Simulation summary

Compound & Symmetry & measured & Functional & Remark & Result \\
\hline
cobalt rhodium tungsten sulfide Co$_8$Rh$_{15}$WS$_{32}$ & R$\bar{3}$m, #166 & - & DFT (r2SCAN) & the magnetic order is undecided & highest magnetic moment on any atom 2.13 μ_B; J$_s$ 0.04 T \\
titanium vanadium oxide Ti$_2$VO$_4$ & C2/m, #12 & - & r2SCAN+U & the magnetic order is undecided & highest magnetic moment on any atom 2.09 μ_B; J$_s$ 0.72 T; Fermi-level spin polarization magnitude 100 %; energy of the lowest non-ferromagnetic order relative to the ferromagnetic state 4 meV per magnetic atom \\
zirconium aluminum nitride Zr$_4$AlN$_2$ & P6$_3$/mmc, #194 & - & DFT (r2SCAN) & the magnetic order is undecided & highest magnetic moment on any atom 0.07 μ_B; J$_s$ 0.06 T; Fermi-level spin polarization magnitude 30 % \\
strontium samarium iron sulfide SrSm$_2$FeS$_5$ & I4/mcm, #140 & - & DFT (r2SCAN) & 4f moments left out; the magnetic order is undecided & highest magnetic moment on any atom 3.22 μ_B; J$_s$ 0.23 T; Fermi-level spin polarization magnitude 100 %; energy of the lowest non-ferromagnetic order relative to the ferromagnetic state -2 meV per magnetic atom \\
Mn-Co compound Mn$_5$Co$_3$ & P4/mmm, #123 & - & DFT (r2SCAN) & - & highest magnetic moment on any atom 3.39 μ_B; J$_s$ 0.49 T; Fermi-level spin polarization magnitude 68 %; energy of the lowest non-ferromagnetic order relative to the ferromagnetic state -138 meV per magnetic atom \\
bismuth scandium technetium oxide Bi$_{15}$Sc$_{16}$TcO$_{48}$ & P1, #1 & - & DFT (r2SCAN) & - & highest magnetic moment on any atom 2.28 μ_B; J$_s$ 0.04 T \\
Ag$_{24}$FeSb$_7$O$_{32}$ & P1, #1 & - & DFT (r2SCAN) & the magnetic order is undecided & highest magnetic moment on any atom 2.34 μ_B; J$_s$ 0.04 T; energy of the lowest non-ferromagnetic order relative to the ferromagnetic state 0.0 meV per magnetic atom \\
Y16Hf15MoO56 & R-3m & - & DFT (r2SCAN) & the magnetic order is undecided & highest magnetic moment on any atom 1.05 μ_B; J$_s$ 0.02 T \\
bismuth ruthenium oxide BiRuO$_5$ & P1, #1 & - & r2SCAN+rVV10 & - & highest magnetic moment on any atom 0.43 μ_B; J$_s$ 0.00 T; energy of the lowest non-ferromagnetic order relative to the ferromagnetic state -2 meV per magnetic atom \\
hexagonal FeInO$_3$ & - & - & HSEsol & - & highest magnetic moment on any atom 3.84 μ_B; J$_s$ 0.00 T; energy of the lowest non-ferromagnetic order relative to the ferromagnetic state -195 meV per magnetic atom \\
AgSi$_{29}$N$_{40}$ & Pm, #6 & - & DFT (r2SCAN) & - & highest magnetic moment on any atom 0.60 μ_B; J$_s$ 0.05 T \\
Sr2RuNbO6 & P21/c & - & DFT (r2SCAN) & - & highest magnetic moment on any atom 0.62 μ_B; J$_s$ 0.09 T; energy of the lowest non-ferromagnetic order relative to the ferromagnetic state 21 meV per magnetic atom \\
magnesium iron palladium oxide MgFe$_2$PdO$_6$ & R3, #146 & - & DFT (r2SCAN) & - & highest magnetic moment on any atom 3.79 μ_B; J$_s$ 0.00 T; energy of the lowest non-ferromagnetic order relative to the ferromagnetic state -40 meV per magnetic atom \\
gadolinium scandium oxide Gd$_3$Sc$_5$O$_{12}$ & Ia$\bar{3}$d, #230 & - & DFT (r2SCAN) & the magnetic order is undecided & highest magnetic moment on any atom 6.90 μ_B; J$_s$ 0.00 T; energy of the lowest non-ferromagnetic order relative to the ferromagnetic state 0.0 meV per magnetic atom \\
lanthanum manganese silicide LaMn$_2$Si$_2$ & I4/mmm, #139 & ordered moment = 2.74 μB (for Mn, 4.2 K, neutron powder diffraction), net moment = 0.688 μB/atom (give or take 0.08, the ferromagnetic component of a canted order, at 3 K, by neutron diffraction, on a powder) & DFT (r2SCAN) & - & highest magnetic moment on any atom 3.53 μ_B; J$_s$ 0.00 T; Fermi-level spin polarization magnitude 0.00 %; energy of the lowest non-ferromagnetic order relative to the ferromagnetic state -127 meV per magnetic atom \\
Bi$_7$PtSb$_{24}$S$_{48}$ & P1, #1 & - & r2SCAN+rVV10 & the magnetic order is undecided & highest magnetic moment on any atom 0.33 μ_B; J$_s$ 0.01 T; energy of the lowest non-ferromagnetic order relative to the ferromagnetic state 0.0 meV per magnetic atom \\
Ni2RhB & Cmcm & - & DFT (r2SCAN) & the magnetic order is undecided & highest magnetic moment on any atom 0.21 μ_B; J$_s$ 0.16 T; Fermi-level spin polarization magnitude 40 %; energy of the lowest non-ferromagnetic order relative to the ferromagnetic state 2 meV per magnetic atom \\
Fe-Co compound FeCo$_5$ & P$\bar{3}$m1, #164 & - & r2SCAN+rVV10 & - & highest magnetic moment on any atom 2.96 μ_B; J$_s$ 2.18 T; Fermi-level spin polarization magnitude 66 %; energy of the lowest non-ferromagnetic order relative to the ferromagnetic state 189 meV per magnetic atom \\
Mg3Zr5C & P63/mcm & - & DFT (r2SCAN) & the magnetic order is undecided & highest magnetic moment on any atom 0.06 μ_B; J$_s$ 0.04 T; Fermi-level spin polarization magnitude 15 %; energy of the lowest non-ferromagnetic order relative to the ferromagnetic state 0.6 meV per magnetic atom \\
Mn5Ge3 & P63/mcm & ordered moment = 2.82 μB (hexagonal D8_8 (Mn5Si3 type), single crystal, for Mn, 2 K, isothermal dc magnetization), saturation magnetisation = 1.24 T & DFT (r2SCAN) & - & highest magnetic moment on any atom 3.45 μ_B; J$_s$ 1.60 T; Fermi-level spin polarization magnitude 8 %; energy of the lowest non-ferromagnetic order relative to the ferromagnetic state 14 meV per magnetic atom \\
mercury zinc nickel selenide Hg$_8$Zn$_3$NiSe$_{12}$ & P1, #1 & - & r2SCAN+rVV10 & - & highest magnetic moment on any atom 1.35 μ_B; J$_s$ 0.00 T; energy of the lowest non-ferromagnetic order relative to the ferromagnetic state -15 meV per magnetic atom \\
Y12Co5Ga & Immm & - & DFT (r2SCAN) & - & highest magnetic moment on any atom 1.53 μ_B; J$_s$ 0.00 T; Fermi-level spin polarization magnitude 0.00 %; energy of the lowest non-ferromagnetic order relative to the ferromagnetic state -18 meV per magnetic atom \\
Sr15Cu8MgIr8O48 & P1 & - & DFT (PBEsol) & - & highest magnetic moment on any atom 0.88 μ_B; J$_s$ 0.00 T; Fermi-level spin polarization magnitude 14 % \\
Sc-Co-Ga compound ScCo$_{47}$Ga$_{16}$ & Fmm2, #42 & - & DFT (r2SCAN) & - & highest magnetic moment on any atom 2.18 μ_B; J$_s$ 1.21 T; Fermi-level spin polarization magnitude 47 %; energy of the lowest non-ferromagnetic order relative to the ferromagnetic state 19 meV per magnetic atom \\